Compound & Space group & System & Functional & Remark & Result & measured \\
\hline
LuPdAl & Pnma & -3% uniaxial strain along [001] & r2SCAN & - & average volume per atom 18.7 Å³ per atom & - \\
Pd$_2$Cu$_7$Sn$_3$ & Imm2 & - & PBEsol & - & average volume per atom 14.2 Å³ per atom & - \\
alpha-Mg2V2O7 & P21/c & -3% uniaxial strain along [010], other dimensions held & HSE06 & - & softest optical mode frequency at q = 0 (negative if unstable) 117.4 cm⁻¹ & - \\
Sc$_4$SnAsTe$_2$ & P2/m & - & PET-OMat-S (machine-learned potential) & - & shear modulus (VRH average) 34.39 GPa; Young's modulus (Voigt–Reuss–Hill average) 87.63 GPa; VRH Poisson's ratio 0.274; polycrystalline longitudinal elastic wave velocity v$_l$ 4.550 km s⁻¹; shear sound speed (polycrystalline) 2.539 km s⁻¹; Debye temperature Θ$_D$ from the average sound velocity 289.9 K & - \\
Re$_3$Se$_2$Te$_4$ & P-6m2 & - & r2SCAN & - & net spin moment 0.28 Bohr magnetons per atom & - \\
MnAu5Al & P4/mmm & - & PBEsol+SOC & - & D(E) averaged from about 0.4 eV below to about 0.4 eV above E$_F$ 0.385 states/eV per atom; largest on-site spin moment 4.070 μ_B; maximum absolute site-resolved orbital moment m$_{orb}$ 0.025 μ_B & - \\
Ti$_6$Fe$_2$Co$_3$Ir & I4mm & -1.5% biaxial strain in the (110) plane & PBEsol & - & lattice constant a 4.189 Å; c-axis length 17.57 Å; volumetric mass density 8.277 g/cm³; nearest-neighbor distance averaged over all atoms 2.538 Å; d$_{min}$(Ir–first shell) 2.589 Å; maximum distance from Ir to its first-shell neighbors 2.605 Å & - \\
CrFe$_2$Ni$_5$ & I4/mmm & - & PET-OMat-S (machine-learned potential) & - & average volume per atom 11.2 Å³ per atom & - \\
Pd$_2$AuIn$_4$ & C2/m & - & r2SCAN & - & softest optical mode frequency at q = 0 (negative if unstable) 62.54 cm⁻¹ & - \\
Li2TiF6 & P42/mnm & +2.4% biaxial strain in the (100) plane, other dimensions held & r2SCAN & - & reciprocal of the direction-averaged inverse hole effective mass 3.831 mₑ; energy relative to the unstrained structure 3.561 meV atom⁻¹; avg. in-plane stress (+ = tension) 2.994 GPa & - \\
YGaCO & R-3m & - & PBEsol & - & static k value 20.6 & - \\
SrZrSb & I4/mmm & - & TM & - & average volume per atom 28.9 Å³ per atom & - \\
HfCr$_4$Al$_3$ & P4/mmm & - & rVV10 & - & net spin moment 1.19 Bohr magnetons per atom & - \\
Ba$_2$Ag$_4$CuGe$_3$ & P-4m2 & - & PET-OMAD-S (machine-learned potential) & - & average volume per atom 21.9 Å³ per atom & - \\
2H-germanium carbide & - & -1.5% biaxial strain in the (0001) plane & HSE06@PBE & - & calculated band gap 3.17 eV & - \\
HfZn$_3$Ga$_3$ & R-3m & -1.5% biaxial strain in the (0001) plane & r2SCAN & - & D(E) averaged from about 0.2 eV below to about 0.2 eV above E$_F$ 0.241 states/eV per atom; energy relative to the unstrained structure 6.027 meV atom⁻¹; avg. in-plane stress (+ = tension) -3.790 GPa & - \\
C10F4N4S4 & P21/c & - & HSE06+D3(BJ) & - & CBM effective mass 4.63 mₑ & - \\
Pr5P4S & Immm & - & PET-OMat-S (machine-learned potential) & - & ΔE$_f$ -1.69 eV/atom & - \\
In$_2$Al$_5$Sb$_6$As & R3m & - & r2SCAN & doubtful: the gap is so narrow that the bands may be inverted & reciprocal of the direction-averaged inverse hole effective mass 0.168 mₑ & - \\
Ba3Cd2P4 & C2/m & - & r2SCAN & - & D(E) averaged from about 0.2 eV below to about 0.2 eV above E$_F$ 0.293 states/eV per atom & - \\
TiFe2Al & P4/mmm & -2.25% biaxial strain in the (100) plane & LDA & - & net spin moment 0.00 Bohr magnetons per atom & unstrained TiFe2Al (phase not stated): saturation moment per atom 0.0275 μB (4.2 K) \\
In$_3$LaAs$_2$ & P-3m1 & - & PET-MAD-S 1.6 (machine-learned potential) & - & average volume per atom 24.7 Å³ per atom & - \\
TaCo2 & Fd-3m & - & PBEsol & - & average volume per atom 12.2 Å³ per atom & volume 12.59 Å³/atom (diffraction) \\
AgSeO2F & P21/m & - & HSE06+BSE & - & E$_b$ (lowest direct exciton) 1.035 eV; lowest optically allowed excitonic transition energy 3.272 eV; index of refraction at 589 nm (excitons included) 2.015 & - \\
RbReF$_6$ & R-3m & - & SevenNet-l3i5 (machine-learned potential) & - & incompressibility 17 GPa & - \\
ordered SrMg$_{0.5}$Hg$_{1.5}$ & Cm & - & r2SCAN & - & Debye temperature Θ$_D$ from the average sound velocity 132.8 K & - \\
tellurium(IV) oxide (TeO$_2$) & P-42$_1$m & - & rev-vdW-DF2 & - & average volume per atom 16.8 Å³ per atom & TeO2 (P41212): volume 14.66 Å³/atom (diffraction) \\
V$_2$MoTe$_6$ & C2/m & - & HSE06+D3(BJ) & - & average volume per atom 22.6 Å³ per atom & - \\
AgCu$_2$Bi$_4$ & R-3m & - & PET-OMat-S (machine-learned potential) & - & elastic modulus C$_{44}$ 16.83 GPa; VRH Poisson's ratio 0.424; polycrystalline longitudinal elastic wave velocity v$_l$ 2.603 km s⁻¹; shear sound speed (polycrystalline) 0.943 km s⁻¹; Debye temperature Θ$_D$ from the average sound velocity 108.6 K & - \\
Cs2TlBr3 & Immm & - & HSE06 & - & lattice constant a 5.035 Å; unit-cell parameter b 7.174 Å; c-axis length 15.17 Å; volumetric mass density 4.304 g/cm³; nearest-neighbor distance averaged over all atoms 3.504 Å & - \\
POI$_3$ & Pmn2$_1$ & +1.5% uniaxial strain along [001] & HSE06+D3 & - & energy relative to the unstrained structure 0.326 meV atom⁻¹; uniaxial tensile stress (negative in compression) 0.088 GPa & - \\
MnNi$_{10}$ & C2/m & - & PBEsol & - & lattice constant a 12.55 Å; unit-cell parameter b 3.479 Å; c-axis length 5.501 Å; volumetric mass density 9.197 g/cm³; nearest-neighbor distance averaged over all atoms 2.440 Å; angle between the a and c axes of the conventional cell 105.2 degrees & - \\